HSE run on ScGe2BiO6 (space group Amm2) finished: calculated bandgap energy = 0.00 eV
RPBE run on tetragonal InGa₂As₃ (space group I4̄m2, No. 119), +1.6% biaxial strain in the (001) plane, other dimensions held finished: calculated bandgap energy = 0.00 eV
GGA-PBEsol run on ruthenium, +2% biaxial strain in the (0001) plane, other dimensions held finished: calculated bandgap energy = 0.00 eV; vs observed: unstrained Ru (hexagonal, P63/mmc): band gap 0 eV (a metal, no gap)
GGA-PBEsol run on monoclinic InGaAl₂AsSb₃ (space group Pm, No. 6), +2% uniaxial strain along [010] (remark: doubtful: the gap is so narrow that the bands may be crossed or inverted) finished: calculated bandgap energy = 0.11 eV
GW (G0W0@PBE) run on tetragonal silica (space group P4₂/mnm, No. 136), on the lattice of GeO2 finished: calculated bandgap energy = 4.74 eV; vs observed: unstrained SiO2 (amorphous, fused silica): band gap 9.0 eV (298 K)
HSE run on trigonal Sn₅Se₆Te₄ (space group P3m1, No. 156) finished: calculated bandgap energy = 0.00 eV
HSE06@PBE run on rhombohedral KO₃Br (space group R3m, No. 160) finished: calculated bandgap energy = 4.86 eV
HSE06@PBE run on triclinic Zr₇P₄O₈ (space group P1̄, No. 2), +0.5% uniaxial strain along [010] finished: calculated bandgap energy = 1.37 eV
GGA-PBEsol run on orthorhombic Li₂MnO₂ (space group Immm, No. 71) (remark: not the ground state; doubtful: the run may have ended in a false, metastable or unconverged electronic or spin state) finished: calculated bandgap energy = 0.00 eV
GGA-PBE run on trigonal Al₈P₂As₃Sb₃ (space group P3m1, No. 156), on the lattice of Ga8P2As3Sb3 (remark: doubtful: the gap is so narrow that the bands may be crossed or inverted) finished: calculated bandgap energy = 0.13 eV
LDA run on Ge3N4 (space group I-43d) finished: calculated bandgap energy = 2.01 eV
GGA-PBE run on Be₂SnSe₆O, freestanding sheet finished: calculated bandgap energy = 1.43 eV
GGA-PBE run on tetragonal Hg₂SnSe₄ (space group I4̄, No. 82), -1% biaxial strain in the (001) plane finished: calculated bandgap energy = 0.25 eV
r²SCAN run on tetragonal Hg₂SSe (space group P4̄m2, No. 115), +1% biaxial strain in the (001) plane finished: calculated bandgap energy = 0.00 eV
GGA-PBEsol run on HfZrO4 (space group P21/m) finished: calculated bandgap energy = 4.27 eV
PBEsol0 run on trigonal Ge₂SiC₃ (space group P3m1, No. 156) finished: calculated bandgap energy = 2.16 eV
HSE06@PBE run on Li2TaNbO6 (space group R3) finished: calculated bandgap energy = 5.98 eV
r²SCAN0 run on anatase titanium dioxide (space group I4₁/amd, No. 141), +3% biaxial strain in the (001) plane finished: calculated bandgap energy = 4.43 eV; vs observed: unstrained TiO2 (I41/amd): band gap 3.17 eV (powder, 295 K, diffuse reflectance)
PBE0@PBE run on Pd₂TeSeS₂, freestanding sheet finished: calculated bandgap energy = 2.61 eV
PBE0 run on tetragonal CsPbCl₂Br (space group P4/mmm, No. 123), +2.4% biaxial strain in the (100) plane finished: calculated bandgap energy = 3.51 eV; vs observed: unstrained CsPbCl2Br (alloy, Pnma): band gap 2.88 eV
r²SCAN run on trigonal CdZnS₂ (space group P3m1, No. 156) finished: calculated bandgap energy = 1.81 eV
GGA-PBEsol run on trigonal Hf₃TiAl₂C₂ (space group P3̄m1, No. 164), -0.75% biaxial strain in the (0001) plane finished: calculated bandgap energy = 0.00 eV
GGA-PBEsol run on Cd2PH (space group P-6m2), at 6 GPa finished: calculated bandgap energy = 0.00 eV
r²SCAN run on ZrNb5CN5 (space group P3m1), +3% uniaxial strain along [11-20], other dimensions held finished: calculated bandgap energy = 0.00 eV